Calculated properties

We ran GGA-PBE on MnTe2 (space group Pa-3) (at the lattice parameters of RuTe2) and found that its bulk modulus is 29 GPa. Measurements on unstrained MnTe2 (pyrite, Pa-3) find a bulk modulus of 32.4 GPa.

We ran SevenNet-l3i5 (machine-learned potential) on PbSnO2Te (space group I4mm) and found that its bulk modulus is 44 GPa.

We ran GGA-PBEsol on NbO (space group Pm-3m) and found that its bulk modulus is 264 GPa.

We ran DFT-LDA on Sn3As4 (space group P-43m) and found that its bulk modulus is 45 GPa.

When bcc Rb is calculated with DFT-LDA, the bulk modulus is 3 GPa. Measurements on it find a bulk modulus of 2.5 GPa (bcc).

We ran GFN1-xTB (tight binding) on Bi6TeSe5 (space group P3m1) and found that its bulk modulus is 59 GPa.

We ran r²SCAN on MgO (space group Fm-3m) and found that its bulk modulus is 171 GPa. Experimentally, it has a bulk modulus of 162 GPa (periclase, 298 K).

We ran MACE-MPA-0 (machine-learned potential) on CoNi2B3 (space group C2/m) and found that its bulk modulus is 258 GPa.

When HfSSe (space group P3m1) is calculated with rev-vdW-DF2, the bulk modulus is 36 GPa.

We ran GGA-PBEsol on NaCsGeCl6 (space group F-43m) and found that its bulk modulus is 16 GPa.

When Sr3SSe2 (space group P-6m2) is calculated with GGA-PBE, the bulk modulus is 43 GPa.

We ran r²SCAN on ZnTi (space group Pm-3m) (at the lattice parameters of ZnLi) and found that its bulk modulus is 164 GPa.

We ran MACE-MPA-0 (machine-learned potential) on GdAuSb2 (space group P4/nmm) and found that its bulk modulus is 71 GPa.

When Ni2CuAl3 (space group Pm) is calculated with MACE-MPA-0 (machine-learned potential), the bulk modulus is 129 GPa.

We ran PET-OMat-S (machine-learned potential) on Ni3CuAl4 (space group P4/mmm) and found that its bulk modulus is 148 GPa.

When ordered Ba0.5Sr0.5GeO3 (space group P4/mmm) is calculated with GGA-PBE, the bulk modulus is 147 GPa.

When ordered Mg0.5Zn0.5Al2Te4 (space group F-43m) is calculated with GGA-PBEsol, the bulk modulus is 52 GPa.

We ran DFT-LDA on ordered Ga0.5Al0.5As0.5Sb0.5 (space group R3m) and found that its bulk modulus is 62 GPa.

When cubic CaTiO3 (space group Pm-3m) is calculated with DFT-LDA, the bulk modulus is 206 GPa. In experiments on CaTiO3 (Pnma), the bulk modulus is 171 GPa (high-pressure diffraction).

When ordered Sn0.25Si0.75 (space group P-4m2) is calculated with AM05, the bulk modulus is 74 GPa.

We ran MACE-MPA-0 (machine-learned potential) on GeHfO4 (space group P2_1/c) and found that its bulk modulus is 185 GPa. In the lab, GeHfO4 (I41/a) shows a bulk modulus of 242 GPa.

When In4PAs2Sb (space group Pm) is calculated with PET-MAD-S 1.6 (machine-learned potential), the bulk modulus is 54 GPa.

When vacancy-ordered double perovskite Cs2SnCl6 (space group Fm-3m) is calculated with PET-MAD-S 1.6 (machine-learned potential), the bulk modulus is 12 GPa.

When ordered Ge0.75Si0.25 (space group P-6m2) is calculated with GFN1-xTB (tight binding), the bulk modulus is 73 GPa.

When ordered Sn0.5Ge0.5 (space group F-43m) is calculated with MACE-MPA-0 (machine-learned potential), the bulk modulus is 52 GPa.

We ran Stillinger-Weber (force field) on Cd5HgS3Te3 (space group P3m1) and found that its bulk modulus is 50 GPa.

When ordered InSe0.75S0.25 (space group P3m1) is calculated with PET-OMat-S+D3(BJ) (machine-learned potential), the bulk modulus is 27 GPa.

We ran GGA-PBEsol on CdFe2O4 (space group I4_1/amd) and found that its bulk modulus is 153 GPa.

We ran PET-OMat-S (machine-learned potential) on wurtzite BSb and found that its bulk modulus is 99 GPa.

When ordered Mg0.75Zn0.25O (space group Pm-3m) is calculated with GGA-PBE, the bulk modulus is 156 GPa.

When ZnHgS2 (space group P-4m2) is calculated with GGA-PBEsol, the bulk modulus is 70 GPa.

We ran vdW-DF-cx on L12 ScGa3 (space group Pm-3m) and found that its bulk modulus is 81 GPa.